Computed values

Within DFT-r2SCAN, Co2Pd7Te6 in C2 is found to have a bulk modulus B_0 of 79 GPa.
Cs2HgSnTe4 in I-42m was studied in r2SCAN+rVV10, where its bulk modulus B_0 equals 19 GPa.
AgZn2InSe4 in I-4 was studied in r2SCAN+rVV10, where its bulk modulus B_0 equals 61 GPa.
Within r2SCAN+U+rVV10, FeScW2O6F6 in R3 is found to have a bulk modulus B_0 of 31 GPa.
Within r2SCAN+U, CuCo2O4 in P21/c is found to have a bulk modulus B_0 of 192 GPa.
Within DFT-PBEsol, K3BaNb2Mo2O12 in Fdd2 is found to have a bulk modulus B_0 of 196 GPa.
CaB3Te in I4/mmm was studied in r2SCAN+rVV10, where its bulk modulus B_0 equals 48 GPa.
CuRuO2 in P21/m was studied in r2SCAN+U, where its bulk modulus B_0 equals 162 GPa.
Co2Pd6B in P-3m1 was studied in DFT-r2SCAN, where its bulk modulus B_0 equals 169 GPa.
Within r2SCAN+rVV10, K2AuBi in Cmcm is found to have a bulk modulus B_0 of 19 GPa.
Within r2SCAN+U, CoAlO3 in R3c (no spin) is found to have a bulk modulus B_0 of 263 GPa.
LaAlO3 in R-3 was studied in DFT-r2SCAN, where its bulk modulus B_0 equals 148 GPa. Experimentally, LaAlO3 (R-3c) has a bulk modulus of 190 GPa.
ZrOsB4 in Pbam was studied in DFT-r2SCAN, where its bulk modulus B_0 equals 283 GPa.
Within r2SCAN+U+rVV10, CoCrF7 in P1 is found to have a bulk modulus B_0 of 25 GPa.
Fe6CSb2 in P-3m1 was studied in DFT-r2SCAN, where its bulk modulus B_0 equals 121 GPa.
Sc2Be6C4O in R-3m was studied in DFT-r2SCAN, where its bulk modulus B_0 equals 195 GPa.
CoNi3Pt2 in P4/mmm was studied in DFT-r2SCAN, where its bulk modulus B_0 equals 229 GPa.
Within r2SCAN+U, stoiberite (Cu5V2O10) is found to have a bulk modulus B_0 of 53 GPa.
Within r2SCAN+U, FeVO3 in Pna21 is found to have a bulk modulus B_0 of 187 GPa.
Within r2SCAN+rVV10, InGaGe2Te in I-4m2 is found to have a bulk modulus B_0 of 53 GPa.
Ho5Cr2O12 in C2 was studied in r2SCAN+U, where its bulk modulus B_0 equals 174 GPa.
NaAgSn2F10·2H2O in P1 was studied in DFT-r2SCAN, where its bulk modulus B_0 equals 25 GPa.
CrB2 in R-3m was studied in DFT-r2SCAN, where its bulk modulus B_0 equals 237 GPa. As measured, CrB2 (P6/mmm) has a bulk modulus of 240.2 GPa (single crystal, 300 K, rectangular parallelepiped resonance).
Within DFT-r2SCAN, Sc2Ir5SnB2 in P4/mbm is found to have a bulk modulus B_0 of 240 GPa.